At the r²SCAN level, MoRu [P-6m2] (at p = 5 GPa) shows a lowest q = 0 optical phonon frequency ν_opt (minus sign if imaginary) of 130.7 cm^-1.

According to PBE+D3(BJ), ordered InSe0.5S0.5 [R3m] has a lowest q = 0 optical phonon frequency ν_opt (minus sign if imaginary) of 41.99 cm^-1.

Experiment gives unstrained LiI (Fm-3m) an electronic permittivity of 3.8 (tabulated) and a refractive index of 1.96 (at 470 nm, Eu-activated). At the PBEsol level, NaCl-type LiI ((001) plane strained biaxially by -3%, remaining dimensions unchanged) shows a lowest q = 0 optical phonon frequency ν_opt (minus sign if imaginary) of 148.5 cm^-1, a mean high-frequency relative permittivity of 4.534, a direction-averaged n(0) of 2.129 and a birefringence (n_e − n_o) of 0.009.

According to SevenNet-0 (machine-learned potential), YCo4Ni [P-6m2] has a lowest q = 0 optical phonon frequency ν_opt (minus sign if imaginary) of 84.57 cm^-1.

According to PBEsol, ordered Sn0.5Ge0.5Se0.5Te0.5 [P4mm] has a lowest q = 0 optical phonon frequency ν_opt (minus sign if imaginary) of 35.58 cm^-1.

According to rev-vdW-DF2, 2H-WS2 has a lowest q = 0 optical phonon frequency ν_opt (minus sign if imaginary) of 27.35 cm^-1.

At the PBEsol level, MgZn3O4 [P-4m2] (+1.5% uniaxial strain along [110]) shows a lowest q = 0 optical phonon frequency ν_opt (minus sign if imaginary) of 102.0 cm^-1.

At the PET-MAD-S 1.6 (machine-learned potential) level, ordered CdSe0.5Te0.5 [P3m1] ((11-20) plane strained biaxially by -1.5%, remaining dimensions unchanged) shows a lowest q = 0 optical phonon frequency ν_opt (minus sign if imaginary) of 26.08 cm^-1.

At the EAM (force field) level, Co2AgCu [R3m] shows a lowest q = 0 optical phonon frequency ν_opt (minus sign if imaginary) of 59.92 cm^-1.

At the PBE level, NiO [P42/mmc] shows a lowest q = 0 optical phonon frequency ν_opt (minus sign if imaginary) of 209.0 cm^-1.

At the PBE level, Ga3PAs2 [P3m1] ((0001) biaxial strain, ε = +1.5%) shows a lowest q = 0 optical phonon frequency ν_opt (minus sign if imaginary) of 56.47 cm^-1.

According to PBEsol, L10 TiGa [P4/mmm] has a lowest q = 0 optical phonon frequency ν_opt (minus sign if imaginary) of 202.3 cm^-1.

At the PBE level, CdSnSeTe [P3m1] (on the lattice of CdZnSeTe) shows a lowest q = 0 optical phonon frequency ν_opt (minus sign if imaginary) of -36.87 cm^-1.

At the MACE-MPA-0+D3(BJ) (machine-learned potential) level, MgGeN2 [P3m1] ((0001) biaxial strain, ε = -2.25%) shows a lowest q = 0 optical phonon frequency ν_opt (minus sign if imaginary) of 122.0 cm^-1.

At the PBE+U+D3 level, AuCu3OS [R3m] (remark: doubtful: it relaxed to a cell whose proportions differ from the given one's by over 8%) shows a lowest q = 0 optical phonon frequency ν_opt (minus sign if imaginary) of 27.35 cm^-1.

According to PBEsol, ordered Sc0.5In0.5N [R-3m] (at p = 6 GPa) has a lowest q = 0 optical phonon frequency ν_opt (minus sign if imaginary) of 145.6 cm^-1.